DFT results

At the LDA level, KGaSe2 (I-42d) (remark: without LO-TO splitting) shows a maximum zone-center phonon frequency (no LO-TO splitting) of 266 1/cm. Experimentally, MoTe2 (P63/mmc) has a volume of 24.96 Å³/atom (diffraction). At the r2SCAN+rVV10 level, 2H-molybdenum(IV) telluride shows a V/N of 25.8 A^3/atom. At the DD-RSH-CAM level, dicadmium stannate (Pbam) (+2.25% [001] uniaxial strain, lateral dimensions fixed) shows a theoretical minimum direct energy gap of 3.006 eV. At the TPSSh level, MgBe5S2Te4 (P3m1) (uniaxial [0001] strain of -3%) shows a theoretical minimum direct energy gap of 1.915 eV, a strain energy of 8.088 meV/atom and a uniaxial tensile stress (negative in compression) of -3.985 GPa.